Simulation summary

When Cs3SbBr6 [Fm-3m] is calculated with r2SCAN, the atomic volume is 46.7 Å^3/atom. When Ta3SiC [Cmcm] is calculated with PBEsol, the atomic volume is 14.0 Å^3/atom. When C10H6Br2N4 [P-1] is calculated with r2SCAN+D3(BJ), the atomic volume is 12.2 Å^3/atom. When Cs2CuCo3F12 (cesium copper cobalt fluoride) [R-3m] is calculated with PBE+U, the atomic volume is 15.8 Å^3/atom. When Cu3ZnAl2 intermetallic [Imma] (-2.4% biaxial strain in the (001) plane) is calculated with PBEsol, the atomic volume is 12.4 Å^3/atom. We ran SG4 on In4AlN4As [R3m] and found that its atomic volume is 16.4 Å^3/atom. We ran CHGNet 0.3.0 (machine-learned potential) on Ir5Ni3 intermetallic [I-4m2] and found that its atomic volume is 13.2 Å^3/atom. We ran HSE06 on UIr2Ge2 [I4/mmm] (+1% biaxial strain in the (001) plane) (remark: not the ground state; doubtful) and found that its atomic volume is 18.2 Å^3/atom. We ran PET-OMat-S (machine-learned potential) on KV2S2O [P4/mmm] (+1.6% biaxial strain in the (001) plane) and found that its atomic volume is 19.7 Å^3/atom. We ran r2SCAN on UAu2 intermetallic [P6/mmm] (remark: not the ground state; doubtful: it relaxed to a cell whose proportions differ from the given one's by over 8%) and found that its atomic volume is 21.1 Å^3/atom. Measurements on UAu2 (P6/mmm) find a volume of 20.31 Å³/atom (diffraction). We ran vdW-DF-cx on Y2Ag5Si2 (yttrium silver silicide) [P4/mmm] and found that its atomic volume is 18.9 Å^3/atom. When C3H20Cl2N2O5Pt [P-1] (at 0.5 GPa) is calculated with r2SCAN+D3(BJ), the atomic volume is 8.6 Å^3/atom. Experimentally, C3H20Cl2N2O5Pt (P-1) at ambient pressure has a volume of 9.32 Å³/atom (150 K, diffraction). We ran PBEsol on Cu2Ni3Sn2 intermetallic [C2/m] (+1.5% biaxial strain in the (001) plane) and found that its atomic volume is 15.6 Å^3/atom. When WMoIr2Ni4 [Amm2] is calculated with r2SCAN, the atomic volume is 12.7 Å^3/atom. We ran PBEsol on zinc-blende ZnO and found that its atomic volume is 11.8 Å^3/atom. In the lab, ZnO (P63mc) shows a volume of 11.90 Å³/atom (293 K, diffraction). We ran PET-OMat-S+D3(BJ) (machine-learned potential) on C6H6N4O2 [P-1] (at 2 GPa) and found that its atomic volume is 8.3 Å^3/atom. In the lab, C6H6N4O2 (P-1) at ambient pressure shows a volume of 9.31 Å³/atom (153 K, diffraction).